DFT results

formula & space group & method & volume [Å³/atom] & measured \\
\hline
Zn2SiO4-III & No. 62 & HSE & 13 & Zn2SiO4 (R-3): volume 12.52 Å³/atom (diffraction) \\
Nb2Mn2Al & C2/m & r²SCAN & 15 & - \\
Cr2Se3 (chromium selenide) & No. 163 & r²SCAN & 20 & Cr2Se3 (R-3): volume 19.49 Å³/atom (diffraction) \\
Ag2MnSe3S & Pmn21 & r2SCAN+rVV10 & 22 & - \\